At the MACE-MPA-0 (machine-learned potential) level, Ag₄Ni₅ in I4/mmm (remark: without LO-TO splitting) shows a highest phonon wavenumber at q = 0 (without LO–TO splitting) of 242 cm-1.

Experimentally, unstrained La2NiO4 (I4/mmm) has a volume of 13.52 Å³/atom (diffraction). At the r2SCAN level, HTT La₂NiO₄ (+3% [001] uniaxial strain) (remark: not the ground state) shows a V/N of 13.6 Å3/atom.